DFT results

With revTPSS, we obtain for Fe2PBr (R-3m) a cell volume per atom of 15 Å3/atom.
With PBE, we obtain for In₂S₂Te (I4/mmm) a heat of formation of 0.0 eV per atom.
Calculations on BaSrTi2O6 (Pm) with HSEsol yield a calculated E_g (direct) of 3.714 eV. In the lab, BaSrTi2O6 (alloy, Pm-3m) shows a smallest direct gap of 3.96 eV (film, optical transmittance).
With PBE, we obtain for HfO2 (C2/m) a cell volume per atom of 15 Å3/atom. Experiment gives HfO2 (P21/c) a volume of 11.53 Å³/atom (diffraction).
Calculations on ordered HgS₀.₅Te₀.₅ (P3m1) (+1% biaxial strain in the (0001) plane) with PET-OMat-S (machine-learned potential) yield a lowest zone-center optical phonon frequency (negative if imaginary) of 18.33 cm-1.
With HSE06@PBE, we obtain for InGaAlAs₃ (P3m1) a calculated E_g (direct) of 0.886 eV.
With LDA, we obtain for NbTiCN (P3m1) (remark: doubtful: it includes the strain energy of another functional's geometry) a heat of formation of -1.0 eV per atom.
With PBE+D3(BJ), we obtain for ZrPtS₂Se₂ (P2/m) a cell volume per atom of 21 Å3/atom.
With r2SCAN, we obtain for a nanosheet of AsSbI₆ an ionisation energy of 6.3 eV.
With PBEsol, we obtain for In₃Al₃N₂As₄ (P3m1) a cell volume per atom of 21 Å3/atom.
Calculations on Ca3Zr3In2N2 (P-4m2) with PET-MAD-S 1.6 (machine-learned potential) yield a lowest zone-center optical phonon frequency (negative if imaginary) of 88.39 cm-1.
Calculations on FeCo₂Pd₅ (Pm) with PW91 yield a net magnetization of 1.0 μB per atom.